| crystal | space group | system | observed | functional | remark | mean atomic volume [Å³/atom] |
|---|---|---|---|---|---|---|
| alpha-Ti | P63/mmc | +1.2% biaxial strain in the (10-10) plane | unstrained Ti (P63/mmc): volume = 17.64 Å³/atom (diffraction) | HSE06 | - | 17.4 |
| ordered In0.6Ga0.4As | R3m | ε_biax = +1.5% in the (0001) plane | - | N12 | - | 26.4 |
| tellurium disulfide | R-3m | - | - | PET-OMAD-S+D3(BJ) (machine-learned potential) | doubtful: it relaxed to a cell whose proportions differ from the given one's by over 8% | 22.5 |
| InNaGeF6 | P312 | - | - | PET-MAD-S 1.6 (machine-learned potential) | - | 17.1 |
| VLi2I3F | Immm | - | - | r2SCAN | - | 26.8 |
| Y2Ag2Se3S | Cm | at 6 GPa | - | mBEEF | - | 23.1 |
| InTi2C MAX phase | - | - | - | PET-OMat-S (machine-learned potential) | - | 15.2 |
| delta-AuSn | P63/mmc | +0.5% uniaxial strain along [0001] | unstrained AuSn (P63/mmc): volume = 22.35 Å³/atom (diffraction) | GAM | - | 26.0 |
| Ga2MgGeN4 | I-4 | - | - | r2SCAN+rVV10 | - | 11.5 |
| ordered CdS0.25Se0.25Te0.5 | R3m | ε_biax = +1% in the (0001) plane | - | Stillinger-Weber (force field) | - | 30.3 |
| Be2KBO3F2 | R32 | ε_biax = -1.5% in the (10-10) plane | unstrained Be2KBO3F2 (R32): volume = 11.78 Å³/atom (diffraction) | rMS-RPBEl | - | 12.7 |
| Pd5LaP | P4/mmm | - | - | optB88-vdW | - | 17.8 |